First-principles data

With PBE, we obtain for rhombohedral Li3Ni3AgO8 [#166] (+3% biaxial strain in the (0001) plane) a net spin moment of 0.23 μB/atom.

Calculations on tetragonal Ca3BN3 [#123] (+0.75% uniaxial strain along [100]) with LDA yield a calculated band gap E_g of 0.48 eV.

With PBE+D3(BJ), we obtain for rhombohedral BeGeS3 [#160] (-1.6% biaxial strain in the (0001) plane) a lattice strain Δd/d_0 of the (0001) planes of 0.597 %.

Calculations on orthorhombic ZrTiNbN3 [#44] (-1.6% biaxial strain in the (001) plane) with PBEsol yield a volume per atom of 10.4 A^3/atom.

Calculations on cubic RuGe [#221] (-2.4% uniaxial strain along [001]) with PBEsol yield a min. optical phonon freq. at Γ (imag. as negative) of 176.0 cm^-1.

Calculations on YAlO3 [Imma] (+2% biaxial strain in the (001) plane) with PBE (remark: doubtful) yield a harmonic mean of the directional hole effective masses of 1.872 m_0.

With PBE, we obtain for ZB InAs a volume per atom of 29.6 A^3/atom. In the lab, it shows a volume of 27.79 Å³/atom (diffraction).

Calculations on rhombohedral ordered Ta0.4Nb0.6C [#166] with LDA yield an electronic DOS in a window of about ±0.2 eV centered on the Fermi energy of 0.372 states/eV per atom.

With r2SCAN, we obtain for rhombohedral Na2Zr3Cl8 [#160] a volume per atom of 23.6 A^3/atom.

Calculations on cubic Mo4GaSe8 [#216] with LDA (remark: doubtful: the smearing may have much effect on the result) yield a largest single-site spin moment (m_max) of 0.000 μB.

Calculations on tetragonal InBiGe2P4 [#82] with PBE yield a volume per atom of 24.4 A^3/atom.

Calculations on orthorhombic In2GaSb3 [#44] (-4.5% uniaxial strain along [010]) with PBEsol yield a volume per atom of 31.6 A^3/atom.

With PET-OMat-S+D3(BJ) (machine-learned potential), we obtain for cubic ZnSnN2 [#216] a volume per atom of 13.7 A^3/atom.

Calculations on orthorhombic ordered Ba0.5Sr0.5TiO3 [#38] with PBEsol yield a volume per atom of 12.3 A^3/atom.

With PBE, we obtain for A15 Nb3Sb (+1.6% uniaxial strain along [001], other dimensions held) an average nearest-neighbor distance of 2.727 angstrom, a minimum distance from Nb to its nearest neighbors of 2.634 angstrom and a longest Nb–neighbour distance in the first coordination sphere of 3.274 angstrom.

With PBE, we obtain for tetragonal FeCoNi [#107] (at 16 GPa) a volume per atom of 10.4 A^3/atom.

With rev-vdW-DF2, we obtain for orthorhombic ordered InCl0.5I0.5 [#38] a volume per atom of 33.7 A^3/atom.

Calculations on rhombohedral SnPbGe2 [#160] with r2SCAN yield an electronic DOS in a window of about ±0.2 eV centered on the Fermi energy of 0.078 states/eV per atom.

Calculations on cubic ZrSn3C4 [#215] with RPBE yield a CBM effective mass of 0.39 m_0.

Calculations on trigonal PdTeSe [#156] (-2% biaxial strain in the (11-20) plane) with rev-vdW-DF2 yield a volume per atom of 22.3 A^3/atom.

Calculations on monoclinic GaB5N3Sb3 [#5] with PBE+D3(BJ) yield a calculated smallest direct gap of 0.766 eV.

Calculations on In4PAsSb2 [R3m] (-1.5% biaxial strain in the (0001) plane, other dimensions held) with PBE yield a ΔE vs. the undeformed cell of 4.879 meV atom⁻¹ and a direction-averaged in-plane stress σ_ip (positive for tension) of -1.670 GPa.

With HSE06@PBE, we obtain for trigonal Se a calculated band gap E_g of 1.62 eV. In the lab, it shows a band gap of 1.74 eV.

With LDA, we obtain for trigonal ordered In0.5Al0.5P [#156] (+2% uniaxial strain along [1-100]) a harmonic mean of the directional hole effective masses of 0.241 m_0.

With r2SCAN+D3(BJ)-ATM, we obtain for trigonal ordered ZnSe0.5S0.5 [#156] (-2% uniaxial strain along [11-20]) a min. optical phonon freq. at Γ (imag. as negative) of 45.47 cm^-1, a mean clamped-ion dielectric constant of 5.848 and an orientationally averaged refractive index in the long-wavelength limit of 2.418.

With PBE, we obtain for rhombohedral BaTiO3 [#160] (at 15 GPa) a unit-cell parameter a of 5.559 angstrom, a cell length c of 6.809 angstrom, a theoretical density of 6.376 g/cm^3, an average nearest-neighbor distance of 2.102 angstrom, a minimum distance from Ba to its nearest neighbors of 2.764 angstrom and a longest Ba–neighbour distance in the first coordination sphere of 2.796 angstrom. In the lab, BaTiO3 (R3m) at ambient pressure shows a = 5.654, c = 6.954 Å (diffraction). In the lab, BaTiO3 (tetragonal, P4mm) at ambient pressure shows a density of 6.02 g/cm³ (calculated from crystal structure).

With SCAN, we obtain for orthorhombic CrVO4 [Cmcm] (-1% uniaxial strain along [001]) a CBM effective mass of 1.11 m_0.

Calculations on tetragonal CSi3 [#115] with PBE yield an electronic DOS in a window of about ±0.2 eV centered on the Fermi energy of 0.133 states/eV per atom.

Calculations on tetragonal ordered CdTe0.25Se0.5S0.25 [#111] with Stillinger-Weber (force field) yield a bulk modulus K of 52 GPa.

Calculations on monoclinic ordered Sn0.5GeSi1.5N4 [#6] with PBE yield a calculated smallest direct gap of 2.333 eV.

With PBEsol, we obtain for trigonal MnFeCo4Ni2 [#156] (-2% biaxial strain in the (0001) plane) a volume per atom of 10.1 A^3/atom.

With PBE+U, we obtain for tetragonal K2V3O8 [#100] a ΔE_f of -2.45 eV atom⁻¹.